Calculated properties

Calculations on Rb2Te (P63/mmc) (on the lattice of K2Te) with DFT-LDA yield a theoretical minimum direct band gap of 1.850 eV.

With HSE06@PBE, we obtain for Ge5Si3 (P3m1) (+1.2% biaxial strain in the (0001) plane) a theoretical minimum direct band gap of 0.747 eV.

Calculations on CdMg4O5 (I-4m2) (-0.8% biaxial strain in the (001) plane) with SCAN yield a theoretical minimum direct band gap of 2.297 eV.

With DFT (PBE), we obtain for Mo4SSe7 (#6) a theoretical minimum direct band gap of 1.041 eV.

Calculations on Al3B2N6Sc (#156) with LAK yield a theoretical minimum direct band gap of 3.635 eV.

In experiments on O2Zr (tetragonal, P42/nmc), the smallest direct gap is 5.87 eV (film, nanostructure, 5 nm layers in Al2O3 nanolaminate, Al2O3 absorption subtracted, optical transmission and reflection). Calculations on tetragonal O2Zr with HSE06 hybrid DFT yield a theoretical minimum direct band gap of 5.796 eV.

Calculations on GaO3Sc (#148) (-0.75% [11-20] uniaxial strain) with DFT-LDA yield a theoretical minimum direct band gap of 4.292 eV.

When GaP0.5As0.5 (alloy, F-43m) is measured, the smallest direct gap is 2.04 eV (polycrystal, 1e+17 carriers per cm³, 300 K, electroreflectance). With HSE06@PBE, we obtain for AsGa2P (#156) (+4.5% equibiaxial strain in (0001)) a theoretical minimum direct band gap of 0.907 eV.

Calculations on KNbSe3 (#160) with DFT (PBE) yield a theoretical minimum direct band gap of 0.616 eV.

Calculations on Se8SiSn3 (#164) with LDA (VWN) (remark: doubtful: the gap is so narrow that the bands may be crossed or inverted) yield a theoretical minimum direct band gap of 0.585 eV.

Measurements on unstrained NaNbO3 (Pbcm) find a smallest direct gap of 4.45 eV (295 K, spectroscopic ellipsometry). With optB86b-vdW, we obtain for ilmenite-type NaNbO3 (R-3) (-1% uniaxial strain along [11-20]) a theoretical minimum direct band gap of 4.043 eV.

Calculations on ScTaO4 (C2/c) with HSE06+D3(BJ) yield a theoretical minimum direct band gap of 5.526 eV.

Measurements on LaLuO3 (Pnma) find an optical gap of 5.6 eV (at an unstated temperature, on a single crystal). Calculations on LaLuO3 (#156) with HSE06 hybrid DFT yield a theoretical minimum direct band gap of 6.000 eV.

With LDA+U, we obtain for Ba2O6TiZr (#38) (-0.5% [100] uniaxial strain) a theoretical minimum direct band gap of 3.312 eV.

With HSE06 hybrid DFT, we obtain for rhombohedral BiAlO3 (R3c) a theoretical minimum direct band gap of 4.113 eV.

When O3PbSn (Fd-3m) is measured, the band gap is 2.8 eV (powder, UV-vis diffuse reflectance). With PBE0, we obtain for cubic perovskite O3PbSn a theoretical minimum direct band gap of 4.855 eV.